We ran DFT (r2SCAN) on ZrTiTa2Si2 in P4mm, No. 99 and found that its average volume per atom is 17.4 Å³ per atom.
We ran vdW-DF2 on Rb2V2Br5Cl in Amm2, No. 38 (remark: not the ground state) and found that its average volume per atom is 31.9 Å³ per atom.
We ran DFT-PBEsol on Hf2ZrGa3 in Cmmm, No. 65 and found that its average volume per atom is 17.8 Å³ per atom.
When CdGa2O4 in P-42m, No. 111 ((001) biaxial strain, ε = -1.2%) is calculated with GFN1-xTB (tight binding), the average volume per atom is 14.8 Å³ per atom.
We ran DFT (LDA) on Ta in Im-3m, No. 229 and found that its average volume per atom is 17.2 Å³ per atom. When it is measured, the volume is 18.06 Å³/atom (diffraction).
When NaLuO2 in P63/mmc, No. 194 (at 6 gigapascals) is calculated with optB86b-vdW, the average volume per atom is 12.6 Å³ per atom.
When CsRbLi2S2 in P4mm, No. 99 is calculated with SG4, the average volume per atom is 24.2 Å³ per atom.
When TiBiTe2 in P-6m2, No. 187 is calculated with hybrid DFT (HSE06), the average volume per atom is 29.3 Å³ per atom.